DFT results

Formula	Symmetry	measured	Method	Result
BaCuGa	P2_13, No. 198	-	phonons alone in r²SCAN, at 300 K	electronic mean free path ℓ at room temperature from r²SCAN, with any spin–orbit coupling correction included 10.2 nm; phonon-limited electrical resistivity at room temperature (r2SCAN, including any spin-orbit correction) 70.90 μΩ·cm
Ti3ZnO	Cmcm, No. 63	-	phonons alone in r²SCAN, at 300 K	electronic mean free path ℓ at room temperature from r²SCAN, with any spin–orbit coupling correction included 3.2 nm; resistivity due to electron-phonon scattering at room temperature 44.98 μΩ·cm
NbCuSi2	P4/nmm, No. 129	-	phonons alone in r²SCAN, at 300 K	electronic mean free path ℓ at room temperature from r²SCAN, with any spin–orbit coupling correction included 19.3 nm; phonon-limited electrical resistivity at room temperature (r2SCAN, including any spin-orbit correction) 26.40 μΩ·cm
Hf2Ge	I4/mcm	resistivity = 40 μΩ cm (polycrystal, 293 K, four-probe)	the Boltzmann equation for a metal (on r²SCAN's electron-phonon coupling, with PBEsol's spin-orbit correction)	electronic mean free path ℓ at room temperature from r²SCAN, with any spin–orbit coupling correction included 9.3 nm; resistivity due to electron-phonon scattering at room temperature 24.00 μΩ·cm; line resistivity at 8 nm linewidth and 300 K (square cross-section, r2SCAN with any spin-orbit coupling correction) 21.1 μΩ·cm; Drude relaxation time at room temperature (r2SCAN, with any spin-orbit correction) 14.6 fs; r2SCAN electrical resistivity anisotropy ratio (max/min, including any SOC correction) 2.57; ρ_ph(300 K) along the best-conducting direction (r2SCAN, SOC-corrected where applicable) 14.22 μΩ·cm